{"compound": "CsBi3Se5", "space_group": "Pnma, no. 62", "method": "AM05", "lattice parameter a [Å]": 23.003, "unit-cell edge length b [Å]": 4.169, "lattice constant c [Å]": 12.408, "expt.": "a = 22.74, b = 4.171, c = 12.472 Å (293 K, diffraction, on the paper's own axes)"}
{"compound": "sodium metaborate", "space_group": "R-3c, no. 167", "method": "BEEF-vdW", "lattice parameter a [Å]": 12.002, "lattice constant c [Å]": 6.602, "expt.": "a = 11.925, c = 6.439 Å (X-ray diffraction)"}